SnHgS$_2$ in P3m1, at 2 GPa
functional: LDA
calculated smallest direct gap: 0.771 eV

Mg$_2$Zn$_3$Se$_2$O$_3$ in P1, on the lattice of Mg2Zn3S2O3
functional: r²SCAN
m$_h$* (harmonic average over directions): 1.996 m₀

PuGe$_2$ in C2/c, +2.25% uniaxial strain along [001]
functional: r²SCAN
average DOS within approximately ±0.4 eV of the Fermi level: 1.004 states/eV per atom
maximum atom-resolved spin moment: 5.077 μ_B
energy difference ΔE with respect to the unstrained lattice: 2.226 meV per atom
longitudinal stress in uniaxial tension (+) or compression (−): 1.417 GPa

Sr4GaSi3 in Pmm2
functional: r²SCAN
average volume per atom: 29 A^3/atom

ZrPt$_3$ in I4/mmm, on the lattice of ZrAl3
functional: r²SCAN
average DOS within approximately ±0.2 eV of the Fermi level: 0.429 states/eV per atom
average Fermi velocity: 5.157 10⁵ m/s
Hill shear modulus: 71.53 GPa
Young's modulus E in the Hill approximation: 188.3 GPa
stiffness matrix element C11: 265.8 GPa
stiffness matrix element C12: 190.0 GPa

ZrRuMnAl in F-43m, -1.6% uniaxial strain along [001]
functional: GGA-PBEsol
average DOS within approximately ±0.2 eV of the Fermi level: 1.081 states/eV per atom
average Fermi velocity: 1.686 10⁵ m/s
electron spin polarization in an energy window around E$_F$: -89.99 %
maximum atom-resolved spin moment: 1.945 μ_B
MAE per atom (> 0 for easy axis): -0.040 meV per atom
uniaxial magnetocrystalline anisotropy constant K$_u$ (positive for easy axis): -0.432 MJ/m³

ordered Ga$_{0.5}$Al$_{0.5}$Se in P-6m2, -2% biaxial strain in the (0001) plane
functional: MACE-MPA-0+D3(BJ) (machine-learned potential)
average volume per atom: 24 A^3/atom

ordered Ge$_{0.25}$Sn$_{0.75}$O$_2$ in P2/m
functional: GGA-PBEsol
average volume per atom: 12 A^3/atom

Tl$_2$RhF$_6$ in Fm-3m, -3% uniaxial strain along [110]
functional: r²SCAN
maximum atom-resolved spin moment: 0.615 μ_B
energy difference ΔE with respect to the unstrained lattice: -7.905 meV per atom
longitudinal stress in uniaxial tension (+) or compression (−): -0.363 GPa

K$_2$TaBr$_6$ in Fm-3m
functional: SCAN
remark: doubtful: it includes the strain energy of another functional's geometry
formation energy from the elements: -1.5 eV atom⁻¹

Mn$_5$Co$_6$Ga in Cmmm
functional: GGA-PBEsol
isotropic aggregate V$_P$: 6.636 km s⁻¹
shear sound speed (polycrystalline): 3.649 km s⁻¹
Debye temperature derived from elastic moduli: 542.6 K

CaYFe$_2$O$_5$ in P4/mmm
functional: HSE
calculated band-gap energy: 0.0 eV

N-Nb$_2$O$_5$, +1% biaxial strain in the (001) plane
functional: HSE
average volume per atom: 14 A^3/atom
measured: unstrained Nb2O5 (C2/c): volume 11.91 Å³/atom (diffraction)

BaPt3B in P4mm
functional: r²SCAN
calculated density: 13.88 g/cm^3
mean nearest-neighbour (NN) spacing: 2.360 Å
a: 4.119 Å
lattice constant c: 5.172 Å
average distance from the Ba site to its 16 nearest neighbors: 3.225 Å

HfNiSi$_2$ in Cmcm
functional: MACE-MPA-0 (machine-learned potential)
formation energy from the elements: -0.6 eV atom⁻¹

SrPbF6 in R-3
functional: GGA-PBEsol
stiffness matrix element C33: 118.8 GPa
stiffness matrix element C44: 11.12 GPa
isotropic aggregate V$_P$: 3.379 km s⁻¹
shear sound speed (polycrystalline): 1.734 km s⁻¹
Debye temperature derived from elastic moduli: 242.7 K

CeIn$_2$ in Cmmm
functional: HSE
formation energy from the elements: -0.8 eV atom⁻¹

Lu$_6$TeO$_{12}$ in R-3
functional: HSE
calculated smallest direct gap: 4.576 eV

Zr5Zn2C3 in R-3m
functional: GGA-PBEsol
K$_0$: 126 GPa

L12 Fe$_3$Ge, -2% uniaxial strain along [001]
functional: LDA
average DOS within approximately ±0.2 eV of the Fermi level: 1.169 states/eV per atom
average Fermi velocity: 1.828 10⁵ m/s
electron spin polarization in an energy window around E$_F$: -41.19 %
maximum atom-resolved spin moment: 1.934 μ_B
MAE per atom (> 0 for easy axis): -0.036 meV per atom
uniaxial magnetocrystalline anisotropy constant K$_u$ (positive for easy axis): -0.518 MJ/m³
measured: unstrained Fe3Ge (Pm-3m): ordered moment 2.2 μB (for Fe, magnetization and Mossbauer spectroscopy)

Mg$_2$TiPb in P4/mmm, on the lattice of Mg2TiHg
functional: SG4
K$_0$: 89 GPa

FeCo$_4$Sn$_5$ in P4/mmm
functional: OFR2
remark: doubtful: it includes the strain energy of another functional's geometry
formation energy from the elements: 0.2 eV atom⁻¹

PrAgAl$_3$ in I4mm, +0.75% biaxial strain in the (100) plane
functional: r²SCAN
average volume per atom: 21 A^3/atom

L10 NiPd
functional: GGA-PBEsol
net spin moment: 0.5 μB/atom